HSE06@PBE gives Os4GeSi3 (R3, No. 146) (+3% biaxial strain in the (11-20) plane, other dimensions held) a calculated E_gap of 0.8 eV.
DFT (PBEsol) predicts that PdTe (P42/m) has a calculated E_gap of 0.0 eV. In experiments on PdTe (P63/mmc), the band gap is 0 eV (a metal, no gap).
DFT (PBE) predicts that WMoCo6 (P4/mmm, No. 123) has a DOS within ~0.2 eV of E_F of 0.677 states/eV per atom, a spin polarization ratio near the Fermi energy of -16.55 % and a maximum site-projected spin moment of 0.341 Bohr magnetons.
DFT (PBEsol) gives a two-dimensional (2D) nanosheet of Sb2O2ClBr (+4.8% uniaxial strain in its plane, at right angles to a shortest lattice vector) (remark: doubtful) an elastic strain energy of 7.663 meV atom⁻¹.
DFT (PBE) gives LiBiHf2O6 (C2/m, No. 12) (-1.6% biaxial strain in the (001) plane) a directionally averaged hole effective mass (harmonic mean) of 2.132 m_e, an elastic strain energy of 3.754 meV atom⁻¹ and an average in-plane stress (tensile positive) of -2.250 GPa.
MACE-MPA-0 (machine-learned potential) gives Mn2Ni4MgGa (R-3m, No. 166) a C44 of 41.89 GPa, a Poisson's ratio (Voigt–Reuss–Hill average) of 0.358, an isotropic aggregate V_P of 5.228 km/s, a transverse sound velocity v_t of the polycrystalline aggregate of 2.458 km/s and a Θ_D (elastic) of 353.2 K.
PBE+D3(BJ) gives AgGaSSe (P3m1) a cell volume per atom of 24 Å^3/atom.
DFT (PBEsol) gives CdHg4S5 (R3m, No. 160) (-2.4% biaxial strain in the (0001) plane) a cell volume per atom of 25 Å^3/atom.
PBE+D3(BJ) gives MoReSe4 (P-6m2, No. 187) a DOS within ~0.2 eV of E_F of 0.545 states/eV per atom.
CHGNet 0.3.0 (machine-learned potential) gives ScFe3O6 (R3) a minimum optical phonon frequency ω_min at the Γ point (imaginary modes negative) of 134.4 1/cm.
DFT (PBE) predicts that rocksalt SmO (at 12 GPa) (remark: without LO-TO splitting) has a highest phonon wavenumber at q = 0 (without LO–TO splitting) of 339 1/cm.
DFT (PBE) predicts that a sheet of SnGeS4 (+2% uniaxial strain in its plane, at right angles to a shortest lattice vector, other dimensions held) has a calculated E_gap of 0.9 eV.
HSE06@PBE gives Cs6OBr4 (R-3c, No. 167) (on the lattice of Rb6OBr4) a calculated lowest direct band-gap energy E_dir of 3.613 eV.
DFT (PBEsol) gives NiCr2Se4 (Fd-3m, No. 227) (remark: doubtful) a magnetization M of 0.6 μB per atom.
DFT (PBEsol) predicts that GaAl3As4 (Pmm2, No. 25) has a ΔH_f of -0.1 eV/atom.
LAK predicts that Zr3Ti3In2C2 (P4mm, No. 99) (remark: doubtful: it includes the strain energy of another functional's geometry) has a ΔH_f of -0.5 eV/atom.
rev-vdW-DF2 predicts that h-BN (+2% biaxial strain in the (0001) plane) has an average in-plane stress (tensile positive) of 19.58 GPa.
PET-OMAD-S (machine-learned potential) gives TiSi (Cmmm, No. 65) (+1.2% biaxial strain in the (100) plane) a cell volume per atom of 14 Å^3/atom.
DFT (PBEsol) predicts that PdIn2Sn2 (I4mm, No. 107) has a ΔH_f of -0.2 eV/atom.
DFT (PBEsol) gives AuCuAl2O4 (P-6m2, No. 187) (at 9 GPa) a cell volume per atom of 10 Å^3/atom.
HSE06 hybrid DFT gives CdMnSe2 (P3m1, No. 156) a magnetization M of 1.2 μB per atom.
DFT (PBE) predicts that Cd2Cl3Br (P-6m2) (remark: without LO-TO splitting) has a highest phonon wavenumber at q = 0 (without LO–TO splitting) of 276 1/cm.
DFT-LDA predicts that In2GaSb2Bi (Imm2, No. 44) has a cell volume per atom of 33 Å^3/atom.
PET-OMat-S (machine-learned potential) gives Ta3Mo3C4 (P3m1, No. 156) (+1.6% biaxial strain in the (0001) plane, other dimensions held) an elastic strain energy of 11.32 meV atom⁻¹ and an average in-plane stress (tensile positive) of 8.917 GPa.